Computed values

formula  space group  case  functional  remark  result  measured
Ti4SnBiN2  P-6m2, #187  neutral vacant Bi site (Va_Bi), 32-atom cell  PBEsol+DMFT  -  largest lasting moment of a d shell in the paramagnet 0.166 μB; largest instantaneous moment of a d shell 1.578 μB  -
Fe4Co6NiPd5  P-1, #2  -  HSE06  -  calculated band gap 0.0 eV  -
MnAlB  C2/m, #12  -  r2SCAN  -  formation energy -0.2 eV/atom  -
Ba4Mg5La  P4/mmm  neutral Ba vacancy (8-fold site), 40-atom cell, from the pure elements  r2SCAN+D4  doubtful: it includes the strain energy of another functional's geometry  formation energy 1.3 eV  -
W2TiMoTe8  P3m1, #156  neutral vacant Te site (Va_Te) (site 2 of 8), 36-atom cell, from the pure elements  r2SCAN  doubtful: it includes the strain energy of another functional's geometry  formation energy 2.2 eV  -
HfNb2WC3  R3m, #160  -  r2SCAN  -  density of states within about 0.4 eV of the Fermi level 0.336 states/eV per atom  -
PdNi3  R-3m, #166  -  vdW-DF2  doubtful: it includes the strain energy of another functional's geometry  formation energy 0.2 eV/atom  -
AuCuSi  F-43m, #216  -  PBEsol  -  calculated band gap 0.0 eV  -
GeAs2Te4  R-3m  P substituting for Ge, 1 in 4  LDA  -  calculated gap between filled and empty levels 0.000 eV  -
TiHf2NbTe8  P1, #1  substitutional P impurity at the Te site (P_Te) (site 8 of 8), 1 in 16  r2SCAN+D3(BJ)  -  substitution energy 0.3 eV  -
L12 HfIr3  -  -  r2SCAN  -  bulk modulus 300 GPa  bulk modulus 279 GPa (powder, high-pressure X-ray diffraction)
InAl2B2As5  Cm  -  SevenNet-0+D3(BJ) (machine-learned potential)  -  lowest optical phonon at the zone centre (negative if imaginary) 44.31 cm⁻¹  -